Simulation summary

At the r2SCAN meta-GGA level, Ti2Ru3RhAl2 (I-4m2, No. 119) shows a phonon-limited basal-plane resistivity at room temperature of 20.29 μΩ·cm, a c-axis resistivity due to electron-phonon scattering at room temperature of 14.09 μΩ·cm, an electron-phonon coupling constant λ of 0.273 and an electron mean free path at room temperature of 9.130 nm.

According to HSE06 hybrid DFT, zircon-type scandium orthovanadate (I4_1/amd, No. 141) (at 8 GPa) (remark: without LO-TO splitting) has a maximum zone-center phonon frequency (no LO-TO splitting) of 1004 cm⁻¹. In experiments on ScVO4 (I41/amd) at ambient pressure, the highest zone-centre phonon is 914.2 cm⁻¹ (powder, Raman).

At the PET-MAD-S 1.6+D3(BJ) (machine-learned potential) level, Rb2GeCl2Br4 (C2/m, No. 12) (remark: doubtful) shows a V/N of 29.6 Å³ per atom.

At the MACE-MPA-0 (machine-learned potential) level, BaLaZr2O6 (P4/mmm, No. 123) shows a formation energy from the elements of -3.31 eV per atom.

At the MACE-MPA-0 (machine-learned potential) level, AgCu6Ge (P-6m2) shows a bulk modulus K of 120 GPa.

At the r2SCAN meta-GGA level, BaTeF6 (C2/m, No. 12) (remark: doubtful) shows an effective mass of electrons of 1.34 m_e.

According to AM05, LiBaAs (P-6m2, No. 187) has a calculated E_g (direct) of 0.563 eV.

At the PBEsol0 level, Ca4ZnCdAs4 (Cm) shows a calculated band-gap energy of 2.21 eV.

At the HSE06 hybrid DFT level, WO3 (P-421m) (-0.75% biaxial strain in the (100) plane) shows a calculated band-gap energy of 2.73 eV. When WO3 (P21/c) is measured, the band gap is 2.6 eV (n-type).

According to GGA-PBEsol, BaSiS3 (C2/m, No. 12) has a Debye temperature from elastic constants of 235.6 K.

At the GGA-PBEsol level, Ba3La (Pmm2, No. 25) shows a lowest optical phonon frequency at Γ (imaginary shown as negative) of 32.70 cm⁻¹, an electron-phonon coupling constant λ of 1.035 and an electron mean free path at room temperature of 1.967 nm.

At the r2SCAN meta-GGA level, ScGa2AlN4 (P-42m, No. 111) (-2.4% biaxial strain in the (100) plane, other dimensions held) shows an average nearest-neighbor distance ⟨d_NN⟩ of 1.912 Å, a shortest Al–X distance (X in the first shell) of 1.875 Å and a largest Al–ligand distance in the first coordination shell of 1.875 Å.

At the LAK level, TiAs (titanium monoarsenide) (P-6m2, No. 187) shows a near-Fermi-level density of states (DOS, window half-width ≈ 0.2 eV) of 0.294 states/eV per atom, a mean magnitude of the group velocity on the Fermi surface of 3.474 10⁵ m/s, a DOS spin polarization near E_F of 17.05 % and a largest atomic spin magnetic moment of 0.675 μ_B.

At the PET-OMAD-S (machine-learned potential) level, BaRuIrAs2 (I-4m2) shows a formation energy from the elements of -0.67 eV per atom.

According to GGA-PBEsol, BaAl2AuZn (I4mm) has an elastic constant C33 of 85.97 GPa, an elastic constant C44 of 43.61 GPa, a ħω_p (directional average) of 4.896 eV, a Drude plasma frequency for light polarized in the basal plane of 5.163 eV, a free-carrier plasma energy in the c direction of 4.312 eV and a ρ × λ (directional average) of 13.41 10⁻¹⁶ Ω m².

According to r²SCAN+SOC, VTiRh6 (P4/mmm, No. 123) has a near-Fermi-level density of states (DOS, window half-width ≈ 0.2 eV) of 0.630 states/eV per atom.